[MACE-MPA-0 (machine-learned potential)] CoO (space group R3m), -3% biaxial strain in the (0001) plane (remark: doubtful): E_strained − E_unstrained = 17.66 meV atom⁻¹, mean in-plane stress σ_∥ (positive = tensile) = -7.551 GPa
[RPBE] GeSSe (space group Imma, orthorhombic): DOS within ~0.4 eV of E_F = 0.221 states/eV per atom
[DFT (PBEsol)] PbAg (space group Pm-3m, cubic): average volume per atom = 22.9 A^3/atom
[DFT (r2SCAN)] NiLi (space group Pm-3m, cubic), at the lattice parameters of LiAu: computed energy gap = 0.00 eV
[DFT-LDA] SnNb2GeO8 (space group Cmm2, orthorhombic) (remark: doubtful: it includes the strain energy of another functional's geometry): ΔH_f = -2.51 eV atom⁻¹
[DFT (PBEsol)] WSnNa6O8 (space group P2, monoclinic), biaxial ε_∥ = -1.2%, (001) plane: lattice parameter along the a axis = 5.385 angstrom, lattice constant b = 6.522 angstrom, c = 5.799 angstrom, mass per unit volume = 4.911 g/cm³, mean nearest-neighbour (NN) spacing = 2.080 angstrom, smallest first-neighbour distance of oxygen = 1.845 angstrom
[HSEsol] Ca3O2Se (space group P-3m1, trigonal): computed minimum direct energy gap = 2.514 eV
[RPBE] silica (space group P3_121, trigonal), at 5 gigapascals: computed energy gap = 6.07 eV [experiment: SiO2 (hexagonal, P3121) at ambient pressure: band gap = 8.9 eV (direct)]
[PBE+U] Sr2Mn2O5 (space group Pbam), +1.5% biaxial strain in the (010) plane (remark: not the ground state): total magnetic moment per atom = 0.89 μB/atom
[DFT (PBE)] TaPb2FeO6 (space group Fm-3m, cubic): max. atomic spin moment m_s = 4.008 μ_B [experiment: TaPb2FeO6 (alloy, R3m): ordered moment = 3.08 μB (for Fe, 10 K, neutron powder diffraction)]
[rev-vdW-DF2] GeSc2Se2Te2, 2D sheet, in-plane ε_xx = ε_yy = -1%: mean nearest-neighbour (NN) spacing = 2.749 angstrom, thickness t measured between outermost atomic centres = 10.63 angstrom, smallest first-neighbour distance of scandium = 2.779 angstrom, longest Sc–neighbour distance in the first coordination sphere = 2.840 angstrom
[DFT (PBEsol)] HfLi5P3 (space group C2/c, monoclinic): electron effective mass m* = 0.44 m_0
[MACE-MPA-0 (machine-learned potential)] orthorhombic NiTiSi: ΔH_f = -0.85 eV atom⁻¹
[DFT-LDA] LiNaO (space group P6_3/mmc, hexagonal): lattice parameter along the a axis = 3.251 angstrom, c = 6.475 angstrom, mass per unit volume = 2.573 g/cm³, mean nearest-neighbour (NN) spacing = 2.078 angstrom
[rev-vdW-DF2] Sn5S3Se7 (space group P3m1, trigonal), biaxial ε_∥ = -1.5%, (0001) plane: E_strained − E_unstrained = 4.410 meV atom⁻¹, mean in-plane stress σ_∥ (positive = tensile) = -1.879 GPa
[DFT (PBEsol)] NiCo2PtB4 (space group Pm, monoclinic), biaxial ε_∥ = -1%, (100) plane: DOS within ~0.2 eV of E_F = 0.524 states/eV per atom, E_strained − E_unstrained = 2.119 meV atom⁻¹, mean in-plane stress σ_∥ (positive = tensile) = -3.998 GPa